Calculations on AlGa$_3$N$_4$ in R$\bar{3}$m ((0001)-plane biaxial strain: +0.75%) with GFN1-xTB (tight binding) yield a volume of 11.0 Å³/atom. Calculations on a 2D sheet of PdPtS$_4$ (ε$_{biax}$ = -3% in plane) with PBE0@PBE yield a calculated E$_{gap}$ of 2.34 eV. With DFT-PBEsol, we obtain for MgO$_6$Pr$_2$Sn in P4/mmm a volume of 12.4 Å³/atom. With DFT-HSE06, we obtain for AuO$_2$Sc in P6$_3$/mmc (remark: doubtful: the step to a band edge, which was taken from another method's bands, may not hold here) a calculated E$_{gap}$ of 3.13 eV. With r2SCAN+D3(BJ), we obtain for GaS in P$\bar{6}$m2 ((0001)-plane biaxial strain: +1.5%) a strain energy of 4.312 meV/atom and an average in-plane normal stress (+ tensile, − compressive) of 2.144 GPa. With optB88-vdW, we obtain for Ga2Te5 in I4/m a CBM effective mass of 0.16 m_0. Calculations on BiS$_2$Sb$_3$Te$_4$ in Cm (+0.8% axial strain in the [100] direction) with PET-MAD-S 1.6+D3(BJ) (machine-learned potential) yield a strain energy of 0.163 meV/atom and a stress along the uniaxial loading direction (positive for tension) of 0.214 GPa. With HSE06@PBE, we obtain for O$_3$PbZr in Amm2 (+1.12% shear deformation between [001] and [010]) a calculated E$_{gap}$ of 3.64 eV. When BaO3Sn (Pm-3m) is measured, the volume is 13.87 Å³/atom (diffraction). With DFT-PBE, we obtain for cubic BaO$_3$Sn in Pm$\bar{3}$m a volume of 14.6 Å³/atom. With DFT (LDA), we obtain for CaP$_2$Zr in R$\bar{3}$m a volume of 19.9 Å³/atom. With DFT (LDA), we obtain for Ge$_2$SbScSe$_5$ in P3m1 ((0001)-plane biaxial strain: -2.25%) (remark: doubtful: the gap is so narrow that the bands may be inverted) a hole effective mass m$_h$* harmonically averaged over directions of 0.616 m_0. Calculations on Al$_2$SSe in P$\bar{6}$m2 with PBE+D3(BJ) yield a CBM effective mass of 0.50 m_0. Calculations on SiC in P63/mmc with DFT-r2SCAN yield a density of states within about 0.2 eV of the Fermi energy of 0.105 states/eV per atom. With DFT-r2SCAN, we obtain for Ag$_4$AlCu$_3$ in Pmm2 ((100)-plane biaxial strain: +3%) a density of states within about 0.2 eV of the Fermi energy of 0.314 states/eV per atom, a strain energy of 12.41 meV/atom and an average in-plane normal stress (+ tensile, − compressive) of 4.612 GPa. With PBE+D3(BJ), we obtain for AsGa$_5$NP$_3$ in Cm a calculated E$_{gap}$ of 0.00 eV. Measurements on MnSi (B20, P213) find a saturation moment per atom of 0.2 μB (spontaneous moment per Mn; helimagnetic in zero field). With DFT-PBEsol, we obtain for MnSi in F$\bar{4}$3m a magnetization M of 1.28 μB per atom. With DFT-PBE, we obtain for Sr2ZrPbO6 in Fm-3m (remark: doubtful: it includes the strain energy of another functional's geometry) a formation enthalpy of -2.42 eV atom⁻¹. Calculations on WC in P63mc (on the lattice of WN) with rev-vdW-DF2 (remark: doubtful) yield a density of states within about 0.2 eV of the Fermi energy of 0.220 states/eV per atom. Calculations on Al4SbP3 in P-43m with GFN1-xTB (tight binding) yield a lowest ω$_{opt}$(Γ) (< 0 if imaginary) of 74.37 cm⁻¹. With revPBE, we obtain for LuO$_4$Ta in P$\bar{4}$m2 (at 3 gigapascals) a calculated direct gap E$_g$,dir of 2.650 eV. Calculations on InN$_8$Sc$_6$Y in Cmmm ((001) plane strained biaxially by +4.5%, remaining dimensions unchanged) with DFT-PBE yield a CBM effective mass of 0.29 m_0. Experimentally, In2Ge2O7 (C2/m) has a band gap of 4.43 eV. With DFT-PBE, we obtain for thortveitite-type In2Ge2O7 in C2/m a calculated direct gap E$_g$,dir of 1.998 eV. Calculations on In$_2$NP in P$\bar{4}$m2 with DFT-r2SCAN yield an incompressibility of 94 GPa. With DFT-PBE, we obtain for LiNaO in P6$_3$/mmc a calculated direct gap E$_g$,dir of 2.798 eV.